With PET-OMat-S (machine-learned potential), we obtain for hexagonal manganese gallium lead oxide MnGa$_{2}$PbO$_{6}$ in P$\bar{6}$m2 a volume of 12.6 Å³/atom.
With SevenNet-0 (machine-learned potential), we obtain for ZrSiO4 in F-43m (remark: without LO-TO splitting) a highest zone-center phonon of 1044 cm-1. When ZrSiO4 (zircon, tetragonal, I41/amd) is measured, the highest zone-centre phonon is 1008 cm⁻¹ (Raman spectroscopy).
Calculations on trigonal Li-Au compound Li$_{3}$Au$_{5}$ in P3m1 with DFT-PBEsol yield a formation energy of -0.20 eV/atom.
Calculations on KAlMo2O8 in P-3m1 (at 1.5 GPa) with DFT-PBEsol (remark: without LO-TO splitting) yield a highest zone-center phonon of 1008 cm-1. When KAlMo2O8 (P-3m1) at ambient pressure is measured, the highest zone-centre phonon is 1003 cm⁻¹ (powder, 295 K, Raman spectroscopy).
Calculations on HfOSe in F-43m with DFT-PBEsol yield a formation energy of -1.49 eV/atom.
Calculations on PtGe2 in Pnnm (-1% biaxial strain in the (100) plane) with DFT-PBE yield a longest distance from Pt to its first shell of neighbours of 2.570 Å and a strain normal to the (100) plane of 0.936 %.
Calculations on NiCu in Pm-3m with EAM (force field) yield an elastic constant C11 of 90.05 GPa, an elastic constant C12 of 122.2 GPa and an elastic constant C44 of 84.50 GPa.
Calculations on rocksalt carborundum in Fm$\bar{3}$m (uniaxial strain ε = +2.4% along [111]) with DFT-PBE (remark: doubtful) yield an energy relative to the unstrained cell of 9.602 meV/atom.
Calculations on umangite (Cu$_{3}$Se$_{2}$) (ε$_{biax}$ = +1% in the (001) plane) with DFT (r2SCAN) yield a calculated band gap of 0.00 eV.
Calculations on an isolated sheet of Ga$_{2}$Sb$_{4}$Te$_{9}$ with DFT-PBEsol yield an ionization potential of 4.69 eV.
With DFT-PBEsol, we obtain for tetragonal ordered W$_{0.75}$Mo$_{0.25}$O$_{3}$ in I4mm ((001) in-plane biaxial strain of -3%, no out-of-plane cell relaxation) a mean distance to the nearest neighbour of 1.797 Å, a shortest distance from O to its first shell of neighbours of 1.721 Å and a longest distance from O to its first shell of neighbours of 1.863 Å.
Calculations on orthorhombic Co-Cu compound CoCu$_{3}$ in Cmmm with DFT-PBEsol yield a bulk modulus of 180 GPa.
With PW91, we obtain for monoclinic ordered W$_{0.25}$Mo$_{0.75}$ in P2/m (ε$_{biax}$ = +3% in the (001) plane) a density of states within about 0.2 eV of the Fermi level of 0.590 states/eV per atom.
With DFT-PBEsol, we obtain for orthorhombic ordered Mn$_{3}$Ga$_{0.5}$Al$_{0.5}$ in Cmmm ((001) in-plane biaxial strain of +2.4%, no out-of-plane cell relaxation) a magnetic moment of 0.42 μB/atom.
With DFT-PBEsol, we obtain for rhombohedral ordered LiTa$_{0.5}$Nb$_{0.5}$O$_{3}$ in R$\bar{3}$ ((0001) in-plane biaxial strain of +1.6%, no out-of-plane cell relaxation) an electron effective mass of 0.60 m_e.
Calculations on InPt in Pm-3m (on the lattice of InRh) with DFT-PBEsol yield a density of states within about 0.2 eV of the Fermi level of 0.334 states/eV per atom and a mean Fermi velocity of 10.51 10⁵ m/s.
Calculations on NbCl5 in I4/m with PBE+D3(BJ) yield a formation energy of -1.28 eV/atom. In experiments on NbCl5 (monoclinic, C2/m), the formation enthalpy is -797.5 kJ/mol (298 K).
With DFT-PBE, we obtain for an isolated sheet of ordered Sn$_{0.5}$Ge$_{0.5}$Se (+1.6% in-plane uniaxial strain perpendicular to the shortest lattice vector) (remark: doubtful: the k-points may have missed a band edge, or a crossing of bands) an ionization potential of 4.40 eV.
Calculations on tetragonal Bi$_{2}$CdSi in I$\bar{4}$2d with PET-OMAD-S+D3(BJ) (machine-learned potential) (remark: without LO-TO splitting) yield a highest zone-center phonon of 301 cm-1.
Calculations on trigonal indium gallium aluminum nitride InGa$_{2}$Al$_{3}$N$_{6}$ in P3m1 with DFT-PBEsol yield an electron effective mass of 0.25 m_e.
Calculations on tetragonal lead aluminum tantalum oxide Pb$_{2}$AlTaO$_{6}$ in P4/mmm (ε$_{biax}$ = +0.5% in the (001) plane) with DFT-PBEsol yield a hole mass (harmonic mean over directions) of 0.477 m_e.
With DFT-PBE, we obtain for orthorhombic GeO$_{4}$Ti in Cmmm a calculated smallest direct gap of 1.129 eV.
With DFT-PBE, we obtain for cubic niobium monophosphide in Fm$\bar{3}$m a formation energy of -0.65 eV/atom.
With HSE06@PBE, we obtain for monoclinic lithium metaborate in P2$_{1}$/c (uniaxial strain ε = -2.25% along [001]) a calculated band gap of 7.64 eV. Experiment gives unstrained LiBO2 (P21/c) an optical gap of 7.56 eV (vacuum-UV transmission cutoff).
Calculations on orthorhombic titanium vanadium tungsten nitride TiV$_{2}$W$_{3}$N$_{6}$ in Imm2 (+3% [001] uniaxial strain, lateral dimensions fixed) with DFT (r2SCAN) yield a mean distance to the nearest neighbour of 2.138 Å, a shortest distance from W to its first shell of neighbours of 2.130 Å and a longest distance from W to its first shell of neighbours of 2.184 Å.
Calculations on hexagonal Re-Fe compound ReFe$_{9}$ in P$\bar{6}$m2 with DFT-PBEsol yield a density of states within about 0.2 eV of the Fermi level of 1.139 states/eV per atom.
With DFT-PBEsol, we obtain for LuH2 in Fm-3m (on the lattice of LaH2) a density of states within about 0.2 eV of the Fermi level of 0.252 states/eV per atom, a mean Fermi velocity of 6.167 10⁵ m/s, a shear modulus (Hill average) of 27.93 GPa, a Young's modulus (Hill average) of 52.25 GPa, an elastic constant C11 of 55.26 GPa and an elastic constant C12 of -4.50 GPa.
Calculations on monoclinic magnesium titanium trioxide in C2/m (ε$_{biax}$ = +3% in the (001) plane) with revTPSS yield a hole mass (harmonic mean over directions) of 3.083 m_e.
With PET-OMat-S+D3(BJ) (machine-learned potential), we obtain for cubic ordered SrZr$_{0.5}$Ti$_{0.5}$O$_{3}$ in Fm$\bar{3}$m (ε$_{biax}$ = -1% in the (111) plane) a volume of 12.9 Å³/atom.
With PET-OMat-S (machine-learned potential), we obtain for monoclinic ordered Ta$_{0.6}$Nb$_{0.4}$C in C2/m a bulk modulus of 302 GPa.
Calculations on rocksalt lanthanum monosulphide in Fm$\bar{3}$m with DFT-PBE yield a volume of 25.4 Å³/atom. When it is measured, the volume is 25.08 Å³/atom (diffraction).
Calculations on rhombohedral Ag-Co-Al compound AgCoAl in R3m with EAM (force field) (remark: doubtful: it relaxed to a cell whose proportions differ from the given one's by over 8%) yield a shear modulus (Hill average) of 41.74 GPa, a Young's modulus (Hill average) of 112.8 GPa, an elastic constant C11 of 198.5 GPa, an elastic constant C12 of 110.3 GPa, an elastic constant C13 of 86.29 GPa and an elastic constant C33 of 178.2 GPa.